Within PET-MAD-S 1.6 (machine-learned potential), ordered InP$_{0.2}$As$_{0.4}$Sb$_{0.4}$ (Imm2) is found to have a volume of 30.2 Å³ per atom. SrSiN2 (I-42d) was studied in mBEEF, where its volume equals 13.2 Å³ per atom. In experiments on SrSiN2 (P21/c), the volume is 13.71 Å³/atom (150 K, diffraction). Within PBEsol, AuIn (P-1) is found to have a volume of 21.1 Å³ per atom. Cs$_2$F$_6$LiNa$_3$ (C2) was studied in SevenNet-l3i5 (machine-learned potential), where its volume equals 17.4 Å³ per atom. TaW$_4$ (R$\bar{3}$m) was studied in HSE06, where its volume equals 16.2 Å³ per atom. Within MACE-MPA-0 (machine-learned potential), Co$_3$Fe$_2$Mn (P4/mmm) (-1.2% (110) biaxial strain) is found to have a volume of 11.6 Å³ per atom. Al$_2$NiRu (Fm$\bar{3}$m) was studied in PET-OMAD-S (machine-learned potential), where its volume equals 12.4 Å³ per atom. Cu5Al (P-62m) was studied in EAM (force field), where its volume equals 12.7 Å³ per atom. Within PBEsol, Al2CO (P-4m2) is found to have a volume of 11.1 Å³ per atom. Within HISS+SOC, Cu$_3$Mg$_2$Sb (P$\bar{3}$m1) is found to have a volume of 16.6 Å³ per atom. Au$_2$S$_4$W (I$\bar{4}$2m) was studied in rVV10, where its volume equals 24.2 Å³ per atom. Within LDA, AgAlO$_2$S$_2$Zn$_2$ (Fmm2) is found to have a volume of 15.2 Å³ per atom. MoTa$_2$V (Fm$\bar{3}$m) was studied in TPSS, where its volume equals 16.2 Å³ per atom. Within PBEsol, Pt$_3$V (Pm$\bar{3}$m) (uniaxial [111] strain of +2%) is found to have a volume of 14.6 Å³ per atom. Experiment gives unstrained Pt3V (Pm-3m) a volume of 14.49 Å³/atom (diffraction). ZnAs2 (I4122) was studied in r2SCAN, where its volume equals 21.5 Å³ per atom. Measurements on ZnAs2 (P21/c) find a volume of 23.29 Å³/atom (diffraction). Within SevenNet-0 (machine-learned potential), Au$_3$F$_2$S (Immm) is found to have a volume of 17.8 Å³ per atom. Within r2SCAN, AlInO$_6$W (P$\bar{3}$1c) is found to have a volume of 11.0 Å³ per atom. Within optB86b-vdW, Hg$_2$MgTe$_3$ (Cmc2$_1$) is found to have a volume of 35.1 Å³ per atom. Co4HfNbSi4 (Cmmm) (+2.4% uniaxial strain along [100]) was studied in PBEsol, where its volume equals 12.9 Å³ per atom. BiBrZn (Cmcm) was studied in SevenNet-l3i5+D3(BJ) (machine-learned potential) (remark: doubtful: it relaxed to a cell whose proportions differ from the given one's by over 8%), where its volume equals 31.1 Å³ per atom. hcp indium was studied in BLYP, where its volume equals 31.5 Å³ per atom. In the lab, In (I4/mmm) shows a volume of 26.14 Å³/atom (diffraction). Within PET-OMAD-S (machine-learned potential), As$_4$BeCdSi$_2$ (I$\bar{4}$) (uniaxial [001] strain of -1.5%) is found to have a volume of 21.1 Å³ per atom. L12 GaPt$_3$ was studied in mBEEF, where its volume equals 14.4 Å³ per atom. In experiments on GaPt3 (P4/mbm), the volume is 14.76 Å³/atom (diffraction). HfNb3N4 (Pmmm) was studied in r2SCAN, where its volume equals 10.9 Å³ per atom.